Calculated properties

We ran optB86b-vdW on TiSi3C4 in P-4m2 and found that its calculated min. direct gap is 1.384 eV.
We ran PBEsol on lanthanum scandium gallium oxide (La₂ScGaO₆) in P4/mmm and found that its ΔEf is -3.10 eV per atom.
We ran r²SCAN+D3(BJ) on ordered WSe₁.₂₅Te₀.₇₅ in Pm and found that its density ρ is 9.304 g/cm^3, its ⟨dNN⟩ is 2.576 angstrom, its lattice parameter a is 5.855 angstrom, its lattice parameter b is 3.386 angstrom, its lattice parameter c is 13.62 angstrom and its lattice parameter β (conventional cell) is 90.84 °.
We ran PBE+D3(BJ) on ordered FeSe₀.₅Te₀.₅ in P4/nmm (ε_[110] = +2%, uniaxial) and found that its DOS within ~0.2 eV of EF is 0.733 states/eV per atom, its spin polarization near the Fermi level is 20.33 %, its maximum local spin moment is 1.874 μB, its ΔE vs. the undeformed cell is 3.206 meV/atom and its σ (uniaxial, tension positive) is 2.613 GPa.
We ran PBEsol on a 2D sheet of ordered In₀.₇₅Ga₀.₂₅Se and found that its lattice parameter a is 3.921 angstrom, its lattice parameter b is 6.806 angstrom, its ⟨dNN⟩ is 2.567 angstrom and its thickness between the outermost atoms is 5.331 angstrom.
When copper niobium oxide (Cu₂Nb₂O₇) in C2 is calculated with PBE, the directional harmonic mean hole mass ⟨1/mh*⟩⁻¹ is 3.174 m_e and the maximum local spin moment is 0.553 μB.
When gallium aluminum phosphide (Ga₅AlP₆) in P31m is calculated with PET-OMat-S (machine-learned potential), the ΔEf is -0.45 eV per atom.
When RhNi2 in P-3m1 is calculated with r²SCAN+rVV10, the DOS within ~0.2 eV of EF is 1.024 states/eV per atom, the avg. Fermi velocity vF is 3.767 10⁵ m/s, the spin polarization near the Fermi level is -63.92 % and the maximum local spin moment is 0.868 μB.
We ran PBEsol on H2NbBiO6 in R-3 and found that its CBM effective mass is 0.86 m_e.
We ran r²SCAN+rVV10 on WSTe in R3m and found that its calculated VBM–CBM gap is 0.73 eV.
We ran PET-OMat-S (machine-learned potential) on magnesium cobalt oxide (MgCoO₂) in P4/mmm and found that its bulk modulus B0 is 103 GPa.
When wurtzite SiGe in P63mc is calculated with PBE, the V/N is 21.9 Å³/atom.
When Nb6PtAl in Pm-3 is calculated with PBEsol (remark: doubtful), the DOS within ~0.2 eV of EF is 1.449 states/eV per atom.
When InBP2 in R3m (-2% biaxial strain in the (0001) plane) is calculated with PBE+D3, the DOS within ~0.2 eV of EF is 0.152 states/eV per atom, the avg. Fermi velocity vF is 3.969 10⁵ m/s, the ΔE vs. the undeformed cell is 6.145 meV/atom and the avg. in-plane stress (+ = tension) is -2.529 GPa.
When YBr3 in Pm-3m is calculated with PBE, the G_VRH is 14.08 GPa, the E_VRH is 36.44 GPa, the single-crystal elastic constant C11 is 76.10 GPa, the single-crystal elastic constant C12 is 6.14 GPa and the single-crystal elastic constant C44 is 6.83 GPa.
We ran r2SCAN on AlB2-type NbB2 in P6/mmm and found that its DOS within ~0.2 eV of EF is 0.338 states/eV per atom and its avg. Fermi velocity vF is 8.287 10⁵ m/s.
We ran SCAN on Al₂NP in P3m1 (+2.4% biaxial strain parallel to (10-10), zero out-of-plane strain) and found that its ΔE vs. the undeformed cell is 14.28 meV/atom and its avg. in-plane stress (+ = tension) is 6.647 GPa.
When tantalum niobium vanadium nitride (Ta₂Nb₂V₃N₇) in C2/m (under biaxial strain of -1.2% in the (001) plane) is calculated with PET-OMAD-S (machine-learned potential), the ΔE vs. the undeformed cell is 2.982 meV/atom and the avg. in-plane stress (+ = tension) is -3.965 GPa.
We ran PET-OMAD-S (machine-learned potential) on tin oxide (SnO₂) in P4₂/nmc and found that its V/N is 11.4 Å³/atom. Experimentally, SnO2 (P42/mnm) has a volume of 11.91 Å³/atom (diffraction).
When tin carbide (Sn₇C) in P-43m is calculated with PBE, the ΔEf is 0.40 eV per atom.
When ordered W₀.₅Mo₀.₅Si₂ in C2/m (ε_[001] = +3%, uniaxial) is calculated with PBEsol, the calculated VBM–CBM gap is 0.00 eV.
When Au₃TaSe₃S in R3m is calculated with SCAN (remark: doubtful: it includes the strain energy of another functional's geometry), the ΔEf is -0.35 eV per atom.
We ran HSE06 on cubic CsGeBr3 in Pm-3m and found that its calculated VBM–CBM gap is 1.04 eV.
We ran PBEsol on C₃Si in P-4m2 (+2% biaxial strain parallel to (001), zero out-of-plane strain) (remark: without LO-TO splitting) and found that its maximum zone-center phonon frequency (no LO-TO splitting) is 1020 cm-1.